Computed values

Crystal & Space group & experimental value & Method & Net magnetic moment [μB/atom] \\
\hline
CaPuCl₆ & R-3 & - & r²SCAN+U & 0.50 \\
LiTlMnBr₄ & I-4 & - & r²SCAN+U+rVV10 & 0.00 \\
EuCuSb & P6₃/mmc & saturation moment per atom 2.167 μB (hexagonal ABC-type layered, single crystal, 2 K, magnetisation) & r²SCAN & 2.34 \\
Y3NiPt8 & Cm & - & r²SCAN & 0.00 \\
V₁₂Au₃Si & Pmmm & - & r²SCAN & 0.00 \\
RbBa₂RuO₅ & Immm & - & r²SCAN & 0.00 \\
Na₂U₂ZrS₆ & C2/m & - & r²SCAN & 0.55 \\
YRh₅Sn₂ & Immm & - & r²SCAN & 0.10 \\